Simulation summary

Compound  Space group  Method  Volume [Å³ per atom]  experimental value
scandium aluminate  R3m, rhombohedral  PET-MAD-S 1.6 (machine-learned potential)  10  ScAlO3 (Pnma): volume 9.30 Å³/atom (293 K, diffraction)
Ga₂AlAs₃ (gallium aluminum arsenide)  P3m1, trigonal  LDA  22  -